Calculated properties

Calculations on rhombohedral PbLaSn2O6 in R32 with PBE yield a formation energy per atom of -1.86 eV per atom. Calculations on monoclinic ordered GeS0.5Se0.5 in P21/m ([100], [010] shear strain component = +3%) with rev-vdW-DF2 yield a harmonic mean of the directional hole effective masses of 0.500 m_0, an E(ε) − E(0) of 2.653 meV/atom and a stress in shear of 1.286 GPa. As measured, CaMgSi2O6 (C2/c) has a volume of 10.97 Å³/atom (diffraction). With LDA, we obtain for diopside (calcium magnesium metasilicate) in C2/c a V/N of 10.6 Å³/atom. With PBE, we obtain for CuAu-ordered GaAs0.5Sb0.5 in P-4m2 (keeping the In2AsSb lattice) a mean nearest-neighbor separation of 2.921 Å and an average distance from the Ga site to its 6 nearest neighbors of 3.040 Å. Calculations on AuCd in Pm-3m (on the lattice of AuZn) with BLYP yield an electronic density of states near the Fermi level (within about 0.2 eV) of 0.223 states/eV per atom. With PBE, we obtain for Cs4TiSe4 in P-43m a calculated smallest direct gap of 2.218 eV. Calculations on monoclinic ordered Hf0.5Zr0.5S2 in C2/m ((100) plane strained biaxially by +1%) with PBE yield a harmonic mean of the directional hole effective masses of 0.669 m_0. Calculations on rhombohedral LuTlPI in R3m with PET-OMat-S+D3(BJ) (machine-learned potential) yield a Hill shear modulus of 21.17 GPa, an aggregate Young's modulus Y (VRH) of 50.79 GPa, a C11 of 70.77 GPa, a C12 of 15.92 GPa, a C13 of 10.76 GPa and a C33 of 44.53 GPa. Calculations on a free-standing 2D crystal of germanium disulfide (-1.5% in-plane uniaxial strain perpendicular to the shortest lattice vector) with r2SCAN yield an E(ε) − E(0) of 2.670 meV/atom and a σ_2D (uniaxial, tensile positive) of -1.379 N/m. Calculations on orthorhombic Ca3AsSb in Pmm2 ((001) plane strained biaxially by -1%) with LAK yield an E(ε) − E(0) of 1.628 meV/atom and an average in-plane stress (tensile positive) of -0.736 GPa. With PBE, we obtain for B5N2As3 in Imm2 a formation energy per atom of 0.02 eV per atom. Experimentally, BiTaO4 (P-1) has a band gap of 2.77 eV (powder, UV-visible diffuse reflectance). Calculations on orthorhombic bismuth tantalate in Cmmm with GW (G0W0 from PBE) yield a calculated smallest direct gap of 2.620 eV. With MS2, we obtain for rhombohedral CePb2TaO6 in R3 a maximum atom-resolved spin moment of 0.897 Bohr magnetons. With PBE, we obtain for orthorhombic tantalum pentoxide in Cmmm (uniaxial strain ε = -2% along [010]) a largest Ta–ligand distance in the first coordination shell of 2.184 Å and a mean transverse strain ε_trans of 0.569 %. Calculations on tetragonal CaMgTa2N4 in I-4m2 ((001) plane strained biaxially by -2.25%) with PBE yield an a-axis lattice constant of 4.342 Å, a c lattice constant of 9.162 Å, a ρ of 9.273 g cm⁻³, a mean nearest-neighbor separation of 2.172 Å, a d_min(Mg–first shell) of 2.172 Å and a largest Mg–ligand distance in the first coordination shell of 2.330 Å. With RPBE, we obtain for rhombohedral ZrVWC2 in R3m an electronic density of states near the Fermi level (within about 0.2 eV) of 0.329 states/eV per atom. Calculations on hexagonal PrFeNi3B in P6/mmm with PBE yield a V/N of 13.2 Å³/atom. Calculations on BiSbSe4 in Cmmm with MACE-MPA-0 (machine-learned potential) yield a formation energy per atom of -0.02 eV per atom. With rVV10, we obtain for rhombohedral PbGe4STe4 in R3m a ρ of 5.943 g cm⁻³, a mean nearest-neighbor separation of 2.876 Å, an a-axis lattice constant of 4.270 Å, a c lattice constant of 55.21 Å and an average distance from the Pb site to its 3 nearest neighbors of 2.835 Å. With SevenNet-l3i5 (machine-learned potential), we obtain for LaYAl2O6 in P4/mmm (+1.6% uniaxial strain along [001]) an E(ε) − E(0) of 1.982 meV/atom and a σ (uniaxial, tension positive) of 3.715 GPa. With MACE-MPA-0 (machine-learned potential), we obtain for trigonal ScBiAl2O6 in P-3m1 a lowest zone-centre optic mode frequency (negative when imaginary) of 83.54 1/cm. Calculations on rock-salt zirconium nitride in Fm-3m with WC (remark: doubtful) yield an electronic density of states near the Fermi level (within about 0.2 eV) of 0.317 states/eV per atom. Calculations on trigonal CoNiCu in P3m1 with LDA yield a net magnetic moment μ of 0.67 Bohr magnetons per atom. Calculations on orthorhombic RuCo11 in Pmm2 ((001) plane strained biaxially by -3%) with PBE yield a V/N of 10.8 Å³/atom. Calculations on trigonal AgAuBr2 in P3m1 (P = 1 GPa) with PBE+D3(BJ) yield an a-axis lattice constant of 4.159 Å, a c lattice constant of 13.54 Å, a ρ of 7.604 g cm⁻³, a mean nearest-neighbor separation of 2.741 Å, a d_min(Au–first shell) of 2.787 Å and a largest Au–ligand distance in the first coordination shell of 2.846 Å. Experiment gives unstrained BaMnO3 (hexagonal, P63/mmc) an ordered moment of 3 μB (for Mn, 1.8 K). Calculations on rhombohedral barium manganite in R3m ((0001) biaxial strain, ε_∥ = +4.5%, ε_⊥ = 0) with PBEsol yield a maximum atom-resolved spin moment of 2.602 Bohr magnetons, an E(ε) − E(0) of 40.03 meV/atom and an average in-plane stress (tensile positive) of 10.55 GPa. Calculations on ScInO3 in R32 with PW91 yield an electron effective mass of 0.36 m_0. Calculations on monoclinic ordered AlP0.375As0.625 in Cm (ordering with Cm symmetry, 33% of pairs unlike) with PET-MAD-S 1.6 (machine-learned potential) yield a formation energy per atom of -0.66 eV per atom. With HSE06, we obtain for trigonal ordered Ga0.5Al0.5As0.5Sb0.5 in P3m1 a calculated bandgap of 0.00 eV. With rev-vdW-DF2, we obtain for KNaPbN2 in P-4m2 (-0.75% uniaxial strain along [110]) a calculated bandgap of 0.00 eV. With rev-vdW-DF2, we obtain for VMnFe4 in P-6m2 (+3% biaxial strain in the (0001) plane) (remark: doubtful) a net magnetic moment μ of 1.18 Bohr magnetons per atom. With PBE, we obtain for tetragonal TiGe in I-4m2 a calculated bandgap of 0.00 eV.